crystal & space group & case & functional & remark & result & measured \\
\hline
MgGeAs$_{2}$ & I$\bar{4}$2d, no. 122 & - & PBEsol on HSE06 bands + SOC & - & mean mobility of electrons over crystal directions at room temperature 3206 cm²/(V s); μ$_{n}$ (⊥ c, T = 300 K) 3139 cm²/(V s); c-axis electron mobility at room temperature 3342 cm²/(V s); μ$_{p}$ at room temperature (isotropic average) 473.9 cm²/(V s); basal-plane hole mobility at room temperature 344.1 cm²/(V s); hole mobility along the c axis at room temperature 733.5 cm²/(V s) & - \\
ordered Sr$_{0.25}$Ca$_{0.75}$S & P4/mmm, no. 123 & - & PBEsol on HSE06 bands + SOC & - & mean mobility of electrons over crystal directions at room temperature 61.89 cm²/(V s); μ$_{n}$ (⊥ c, T = 300 K) 64.06 cm²/(V s); c-axis electron mobility at room temperature 57.55 cm²/(V s) & - \\
ZnSiN$_{2}$ & R3m, no. 160 & at 10 GPa & PBEsol on HSE06 bands + SOC & - & mean mobility of electrons over crystal directions at room temperature 314.3 cm²/(V s); μ$_{n}$ (⊥ c, T = 300 K) 352.7 cm²/(V s); c-axis electron mobility at room temperature 237.4 cm²/(V s) & - \\
AlCdSbSe & R3m, no. 160 & - & PBEsol on HSE06 bands + SOC & - & mean mobility of electrons over crystal directions at room temperature 1122 cm²/(V s); μ$_{n}$ (⊥ c, T = 300 K) 1017 cm²/(V s); c-axis electron mobility at room temperature 1330 cm²/(V s); μ$_{p}$ at room temperature (isotropic average) 269.8 cm²/(V s); basal-plane hole mobility at room temperature 373.7 cm²/(V s); hole mobility along the c axis at room temperature 61.80 cm²/(V s) & - \\
wurtzite CdS & - & - & PBEsol on HSE06 bands + SOC & - & mean mobility of electrons over crystal directions at room temperature 385.4 cm²/(V s); μ$_{n}$ (⊥ c, T = 300 K) 389.1 cm²/(V s); c-axis electron mobility at room temperature 378.0 cm²/(V s); average electron mobility in the strained plane at room temperature 383.5 cm²/(V s); out-of-plane electron mobility at room temperature under in-plane strain 389.1 cm²/(V s); μ$_{p}$ at room temperature (isotropic average) 23.88 cm²/(V s) & electron mobility 350 cm²/(V s) (300 K, undoped), electron mobility 265 cm²/(V s) (in the basal plane, 295 K, drift mobility, time of flight), electron mobility 350 cm²/(V s) (hexagonal, 300 K), hole mobility 0.005 m²/(V s) (300 K, pure) \\
Zn$_{2}$RbCsP$_{2}$ & P$\bar{3}$m1, no. 164 & - & PBEsol on HSE06 bands + SOC & - & mean mobility of electrons over crystal directions at room temperature 101.5 cm²/(V s); μ$_{n}$ (⊥ c, T = 300 K) 118.3 cm²/(V s); c-axis electron mobility at room temperature 67.71 cm²/(V s); μ$_{p}$ at room temperature (isotropic average) 44.82 cm²/(V s); basal-plane hole mobility at room temperature 65.51 cm²/(V s); hole mobility along the c axis at room temperature 3.457 cm²/(V s) & - \\
Al$_{2}$Ga$_{2}$N$_{3}$P & Cmm2, no. 35 & +1.5% biaxial strain in the (001) plane & PBEsol on HSE06 bands + SOC & - & mean mobility of electrons over crystal directions at room temperature 823.9 cm²/(V s); average electron mobility in the strained plane at room temperature 847.4 cm²/(V s); out-of-plane electron mobility at room temperature under in-plane strain 776.8 cm²/(V s); μ$_{p}$ at room temperature (isotropic average) 104.3 cm²/(V s); average hole mobility in the strained plane at room temperature 99.85 cm²/(V s); mobility of holes along the normal to the strained plane at room temperature 113.3 cm²/(V s) & - \\
RuZrLiSb & F$\bar{4}$3m, no. 216 & - & PBEsol on HSE06 bands + SOC & - & mean mobility of electrons over crystal directions at room temperature 59.53 cm²/(V s); μ$_{p}$ at room temperature (isotropic average) 88.52 cm²/(V s) & - \\
SnSi$_{5}$ & I$\bar{4}$m2, no. 119 & +3% uniaxial strain along [001] & PBEsol on HSE06 bands + SOC & doubtful & mean mobility of electrons over crystal directions at room temperature 1275 cm²/(V s); electron mobility along the stress direction at room temperature 1743 cm²/(V s); mean transverse electron mobility (⊥ to the loading axis, 300 K) 1041 cm²/(V s); hole mobility along the stress direction at room temperature 4210 cm²/(V s) & - \\
AlIn$_{2}$P$_{2}$As & P3m1, no. 156 & -0.5% biaxial strain in the (0001) plane & PBEsol on HSE06 bands + SOC & - & mean mobility of electrons over crystal directions at room temperature 3026 cm²/(V s); average electron mobility in the strained plane at room temperature 3076 cm²/(V s); out-of-plane electron mobility at room temperature under in-plane strain 2926 cm²/(V s); μ$_{p}$ at room temperature (isotropic average) 214.5 cm²/(V s); average hole mobility in the strained plane at room temperature 272.7 cm²/(V s); mobility of holes along the normal to the strained plane at room temperature 98.21 cm²/(V s) & - \\
3R-GaAgO$_{2}$ & - & - & PBEsol on HSE06 bands + SOC & - & mean mobility of electrons over crystal directions at room temperature 250.7 cm²/(V s); μ$_{n}$ (⊥ c, T = 300 K) 197.2 cm²/(V s); c-axis electron mobility at room temperature 357.6 cm²/(V s); electron mobility along the stress direction at room temperature 197.2 cm²/(V s); mean transverse electron mobility (⊥ to the loading axis, 300 K) 277.4 cm²/(V s); μ$_{p}$ at room temperature (isotropic average) 28.26 cm²/(V s) & - \\
Ca2AuN & R-3m & - & PBEsol on HSE06 bands + SOC & - & mean mobility of electrons over crystal directions at room temperature 586.4 cm²/(V s); μ$_{n}$ (⊥ c, T = 300 K) 746.7 cm²/(V s); c-axis electron mobility at room temperature 265.8 cm²/(V s) & - \\
rocksalt ZnO & - & - & PBEsol on HSE06 bands + SOC & - & mean mobility of electrons over crystal directions at room temperature 400.4 cm²/(V s); electron mobility along the stress direction at room temperature 400.4 cm²/(V s); mean transverse electron mobility (⊥ to the loading axis, 300 K) 400.4 cm²/(V s) & ZnO (zincite, P63mc): electron mobility 200 cm²/(V s) (lattice mobility) \\
BeCaPH & P3m1, no. 156 & - & PBEsol on HSE06 bands + SOC & - & mean mobility of electrons over crystal directions at room temperature 93.19 cm²/(V s); μ$_{n}$ (⊥ c, T = 300 K) 106.7 cm²/(V s); c-axis electron mobility at room temperature 66.12 cm²/(V s); μ$_{p}$ at room temperature (isotropic average) 161.9 cm²/(V s); basal-plane hole mobility at room temperature 173.8 cm²/(V s); hole mobility along the c axis at room temperature 138.1 cm²/(V s) & - \\
ordered Sc$_{0.25}$Al$_{0.75}$N & Pm, no. 6 & +1% biaxial strain in the (100) plane & PBEsol on HSE06 bands + SOC & - & mean mobility of electrons over crystal directions at room temperature 418.2 cm²/(V s); average electron mobility in the strained plane at room temperature 517.2 cm²/(V s); out-of-plane electron mobility at room temperature under in-plane strain 220.1 cm²/(V s) & - \\
ordered Ge$_{0.5}$Si$_{0.5}$C & P$\bar{6}$m2, no. 187 & +1% uniaxial strain along [11-20] & PBEsol on HSE06 bands + SOC & - & mean mobility of electrons over crystal directions at room temperature 186.2 cm²/(V s); electron mobility along the stress direction at room temperature 244.8 cm²/(V s); mean transverse electron mobility (⊥ to the loading axis, 300 K) 156.8 cm²/(V s); μ$_{p}$ at room temperature (isotropic average) 62.09 cm²/(V s); hole mobility along the stress direction at room temperature 88.71 cm²/(V s); average μ$_{h}$ normal to the stress axis at room temperature 48.78 cm²/(V s) & - \\
AlPdZrLi & F$\bar{4}$3m, no. 216 & - & PBEsol on HSE06 bands + SOC & - & mean mobility of electrons over crystal directions at room temperature 70.19 cm²/(V s); μ$_{p}$ at room temperature (isotropic average) 77.45 cm²/(V s) & - \\
GaBNP & Pmc2$_{1}$, no. 26 & -2.4% uniaxial strain along [100] & PBEsol on HSE06 bands + SOC & - & mean mobility of electrons over crystal directions at room temperature 374.8 cm²/(V s); electron mobility along the stress direction at room temperature 262.7 cm²/(V s); mean transverse electron mobility (⊥ to the loading axis, 300 K) 430.9 cm²/(V s); μ$_{p}$ at room temperature (isotropic average) 192.0 cm²/(V s); hole mobility along the stress direction at room temperature 449.2 cm²/(V s); average μ$_{h}$ normal to the stress axis at room temperature 63.34 cm²/(V s) & - \\
Al$_{2}$GaPAs$_{2}$ & P3m1, no. 156 & -1.2% biaxial strain in the (0001) plane & PBEsol on HSE06 bands + SOC & - & mean mobility of electrons over crystal directions at room temperature 385.7 cm²/(V s); average electron mobility in the strained plane at room temperature 358.8 cm²/(V s); out-of-plane electron mobility at room temperature under in-plane strain 439.4 cm²/(V s); μ$_{p}$ at room temperature (isotropic average) 391.1 cm²/(V s); average hole mobility in the strained plane at room temperature 550.3 cm²/(V s); mobility of holes along the normal to the strained plane at room temperature 72.74 cm²/(V s) & - \\
chalcopyrite BeSiN$_{2}$ & - & - & PBEsol on HSE06 bands + SOC & doubtful & mean mobility of electrons over crystal directions at room temperature 1337 cm²/(V s); c-axis electron mobility at room temperature 779.6 cm²/(V s); average electron mobility in the strained plane at room temperature 1198 cm²/(V s) & - \\
cubic BAs & F$\bar{4}$3m, no. 216 & - & PBEsol on HSE06 bands + SOC & - & mean mobility of electrons over crystal directions at room temperature 1521 cm²/(V s); electron mobility along the stress direction at room temperature 1521 cm²/(V s); mean transverse electron mobility (⊥ to the loading axis, 300 K) 1521 cm²/(V s); μ$_{p}$ at room temperature (isotropic average) 2387 cm²/(V s); hole mobility along the stress direction at room temperature 2387 cm²/(V s); average μ$_{h}$ normal to the stress axis at room temperature 2387 cm²/(V s) & - \\
TiAuAl & F-43m & - & PBEsol on HSE06 bands + SOC & - & mean mobility of electrons over crystal directions at room temperature 235.8 cm²/(V s) & - \\
TiSiC2 & P63mc & -3% biaxial strain in the (10-10) plane & PBEsol on HSE06 bands + SOC & doubtful & mean mobility of electrons over crystal directions at room temperature 358.2 cm²/(V s); average electron mobility in the strained plane at room temperature 286.4 cm²/(V s); out-of-plane electron mobility at room temperature under in-plane strain 501.9 cm²/(V s) & - \\
1T-SnS$_{2}$ & - & - & PBEsol on HSE06 bands + SOC & - & mean mobility of electrons over crystal directions at room temperature 53.44 cm²/(V s); μ$_{n}$ (⊥ c, T = 300 K) 63.32 cm²/(V s); c-axis electron mobility at room temperature 33.68 cm²/(V s) & electron mobility 50 cm²/(V s) (single crystal) \\